Simulation summary

[r²SCAN and r²SCAN+rVV10] 3R-WS2 (R3m): ordinary index of refraction n_o (E ⊥ c) = 3.652, refractive index for light polarized along the c axis = 2.342; vs experimental value: WS2 (P63/mmc): refractive index = 3.75 (at 1550 nm, in the basal plane, spectroscopic ellipsometry); WS2 (layered, uniaxial, P63/mmc): refractive index = 2.44 (at 1550 nm, along c, spectroscopic ellipsometry)
[r²SCAN and r²SCAN+rVV10] strontium arsenide Sr3As4 (Fdd2): refractive index for light polarized along the a axis = 3.419, n (E ∥ b) = 2.997, refractive index for light polarized along the c axis = 2.903
[DFT-r2SCAN] gallium(II) sulfide (R3m): ordinary index of refraction n_o (E ⊥ c) = 2.531, refractive index for light polarized along the c axis = 2.214; vs experimental value: GaS (P63/mmc): refractive index = 2.715 (at 633 nm); GaS (beta, hexagonal layered, P63/mmc): refractive index = 2.65 (single crystal, at 1000 nm, in the basal plane, 300 K, optical transmission and reflection)
[r²SCAN and r²SCAN+rVV10] Ba5P2OS (Cmc21): refractive index for light polarized along the a axis = 2.622, n (E ∥ b) = 2.542, refractive index for light polarized along the c axis = 2.567
[DFT-r2SCAN] SrAl2(PO4)2F2 (P212121): refractive index for light polarized along the a axis = 1.578, n (E ∥ b) = 1.605, refractive index for light polarized along the c axis = 1.607
[r²SCAN and r²SCAN+rVV10] dysprosium aluminum chloride DyAl3Cl12 (P3112): ordinary index of refraction n_o (E ⊥ c) = 1.584, refractive index for light polarized along the c axis = 1.567
[DFT-r2SCAN] Mg2InSbN4 (Pmn21): refractive index for light polarized along the a axis = 2.385, n (E ∥ b) = 2.257, refractive index for light polarized along the c axis = 2.368
[DFT-r2SCAN] magnesium cadmium telluride MgCdTe2 (Pmc21): refractive index for light polarized along the a axis = 2.445, n (E ∥ b) = 2.431, refractive index for light polarized along the c axis = 2.455
[r²SCAN and r²SCAN+rVV10] silver cadmium aluminum telluride AgCdAlTe3 (Cm): n (E ∥ b) = 2.757, refractive index for light polarized at θ = 65° from z and φ = 0° from x = 2.775, refractive index for light polarized along the c axis = 2.794
[r²SCAN and r²SCAN+rVV10] BaSrMgAsP (Cmc21): refractive index for light polarized along the a axis = 2.731, n (E ∥ b) = 2.715, refractive index for light polarized along the c axis = 2.757
[DFT-r2SCAN] Ag4CdSi2S7 (Cc): n (E ∥ b) = 2.405, refractive index for light polarized at θ = 58° from z and φ = 180° from x = 2.424, refractive index for light polarized at θ = 32° from z and φ = 0° from x = 2.491
[DFT-r2SCAN] magnesium cadmium selenide MgCdSe2 (I-42d): ordinary index of refraction n_o (E ⊥ c) = 2.269, refractive index for light polarized along the c axis = 2.267
[DFT-r2SCAN] Ag2BeSnS4 (I-42m): ordinary index of refraction n_o (E ⊥ c) = 2.562, refractive index for light polarized along the c axis = 2.617
[DFT-r2SCAN] BiB2O4(OH) (P31): ordinary index of refraction n_o (E ⊥ c) = 1.980, refractive index for light polarized along the c axis = 1.983
[DFT-r2SCAN] rubidium mercury tin telluride Rb2HgSnTe4 (I-42m): ordinary index of refraction n_o (E ⊥ c) = 2.530, refractive index for light polarized along the c axis = 3.106
[DFT-r2SCAN] C14H20Cl2N2Na2O7S2 (C2): n (E ∥ b) = 1.604, refractive index for light polarized at θ = 39° from z and φ = 180° from x = 1.641, refractive index for light polarized at θ = 51° from z and φ = 0° from x = 1.705